PET-MAD-S 1.6 (machine-learned potential) run on 10H-SiC in P3m1, +2.4% uniaxial strain along [1-100] finished: mean atomic volume = 10.5 Å³/atom [observed: unstrained SiC (P3m1): volume 10.34 Å³/atom (diffraction)]
HSE06 hybrid DFT run on AsSbSeTe2, two-dimensional crystal finished: computed lowest direct band-gap energy E_dir = 0.935 eV